| formula | space group | system | theory | remark | result | experiment |
|---|---|---|---|---|---|---|
| IrPd2NiGe2 | P-4m2, No. 115 | - | WC | - | N(E) within ~0.2 eV of E_F 0.389 states/eV per atom | - |
| V3Se4 | C2/m | - | DFT-r2SCAN | - | N(E) within ~0.2 eV of E_F 0.357 states/eV per atom; degree of spin polarisation around E_F 38.96 %; highest spin magnetic moment among all atomic sites 1.984 μB | - |
| BiNbTe2 | P-3m1, No. 164 | - | revPBE | - | N(E) within ~0.2 eV of E_F 0.939 states/eV per atom; mean carrier speed at the Fermi energy 3.319 10⁵ m/s | - |
| YHfRu2 | P4/mmm, No. 123 | - | r²SCAN+rVV10 | - | N(E) within ~0.2 eV of E_F 0.388 states/eV per atom; mean carrier speed at the Fermi energy 7.295 10⁵ m/s | - |
| Ti3C2 MXene | P63/mmc | - | LDA (VWN) | doubtful | N(E) within ~0.2 eV of E_F 0.290 states/eV per atom | - |
| ordered Si0.5Sn0.5 | Fm-3m, No. 225 | - | DFT-PBEsol | - | N(E) within ~0.2 eV of E_F 0.519 states/eV per atom; mean carrier speed at the Fermi energy 12.89 10⁵ m/s; isotropic shear modulus μ (Hill approximation) 23.36 GPa; VRH Young's modulus 63.49 GPa; relative total energy (R-3m phase taken as zero) 44.73 meV/atom; Poisson's ratio (Hill) 0.359 | - |
| VN | Fm-3m | on the lattice of NbN | DFT-PBE | - | N(E) within ~0.2 eV of E_F 1.210 states/eV per atom | - |
| Mn3SnC | Pm-3m, No. 221 | - | vdW-DF2 | - | N(E) within ~0.2 eV of E_F 0.747 states/eV per atom; degree of spin polarisation around E_F -38.52 %; highest spin magnetic moment among all atomic sites 1.050 μB | ordered moment = 2.3 μB (for Mn, give or take 0.1, the larger of two different Mn moments, at 6 K, by neutron diffraction, on a powder) |
| NiGeSe2 | P4mm, No. 99 | - | DFT-PBE | doubtful | N(E) within ~0.2 eV of E_F 0.351 states/eV per atom | - |
| rock-salt lanthanum monotelluride | Fm-3m, No. 225 | - | DFT-PBE | - | N(E) within ~0.2 eV of E_F 0.597 states/eV per atom; mean carrier speed at the Fermi energy 8.048 10⁵ m/s; isotropic shear modulus μ (Hill approximation) 20.20 GPa; VRH Young's modulus 54.16 GPa; C11 142.8 GPa; C12 13.64 GPa | - |
| GaBNSb | R3m, No. 160 | pressure: 12 GPa | DFT-PBEsol | - | N(E) within ~0.2 eV of E_F 0.148 states/eV per atom | - |
| L10 manganese aluminum | - | lattice fixed to that of MnGa | DFT-PBE | - | N(E) within ~0.2 eV of E_F 0.575 states/eV per atom; mean carrier speed at the Fermi energy 4.741 10⁵ m/s; degree of spin polarisation around E_F -36.88 %; highest spin magnetic moment among all atomic sites 2.447 μB | unstrained MnAl (τ, P4/mmm): ordered moment = 1.94 μB (for Mn) |
| TaNb3N4 | Pmmm | - | DFT-PBE | - | N(E) within ~0.2 eV of E_F 0.421 states/eV per atom | - |
| CuAl7 | Cmmm | - | DFT-PBEsol | doubtful: the k-mesh, or the interpolation on it, may be too coarse | N(E) within ~0.2 eV of E_F 0.362 states/eV per atom | - |
| LaAuIn | P-62m, No. 189 | lattice fixed to that of GdAuIn | DFT-PBE | - | N(E) within ~0.2 eV of E_F 0.410 states/eV per atom | - |
| Zr4SiGe3 | Pmm2 | - | DFT-PBEsol | - | N(E) within ~0.2 eV of E_F 0.363 states/eV per atom | - |